r2SCAN+SOC predicts that trigonal SnGe2 [P-3m1, trigonal] has a volume of 27 Å³/atom.
hybrid DFT (HSE06) predicts that monoclinic Ca2Au3Ga [Cm, monoclinic] has a volume of 22 Å³/atom.
DFT (r2SCAN) gives monoclinic HfO2 [P21/c] (+1% biaxial strain in the (010) plane) a volume of 12 Å³/atom. Experimentally, unstrained HfO2 (P21/c) has a volume of 11.53 Å³/atom (diffraction).
GAM gives trigonal Y3SeS2 [P-3m1, trigonal] a volume of 23 Å³/atom.
DFT (PBEsol) gives rhombohedral ScIn2Ga2N5 [R3m, rhombohedral] a volume of 14 Å³/atom.
DFT (PBEsol) gives CdIn2HfO6 [R3] a volume of 13 Å³/atom.
DFT (r2SCAN) predicts that K4SeSO6 [P3m1] (-3% biaxial strain in the (0001) plane) has a volume of 18 Å³/atom.
N12-SX gives cubic CdPtNiPb [F-43m, cubic] a volume of 17 Å³/atom.
LDA+U predicts that CaMgAsCl [R-3m] has a volume of 23 Å³/atom.
hybrid DFT (HSE06) predicts that rhombohedral ordered PbS0.4Se0.6 [R3m, rhombohedral] has a volume of 37 Å³/atom.
rVV10 predicts that rhombohedral In2Sb2S3Se3 [R3m, rhombohedral] has a volume of 26 Å³/atom.
DFT (PBEsol) gives monoclinic BaSr2Ca2O5 [C2/m, monoclinic] a volume of 16 Å³/atom.
SOGGA11 gives trigonal Fe5In [P-3m1, trigonal] a volume of 14 Å³/atom.
DFT (PBEsol) predicts that monoclinic In2GaP2As [C2, monoclinic] has a volume of 24 Å³/atom.
SevenNet-l3i5+D3(BJ) (machine-learned potential) gives tetragonal Mg2ZnN2 [I4/mmm, tetragonal] a volume of 12 Å³/atom.
PET-OMat-S (machine-learned potential) gives orthorhombic InGa2AlAs4 [Amm2, orthorhombic] a volume of 25 Å³/atom.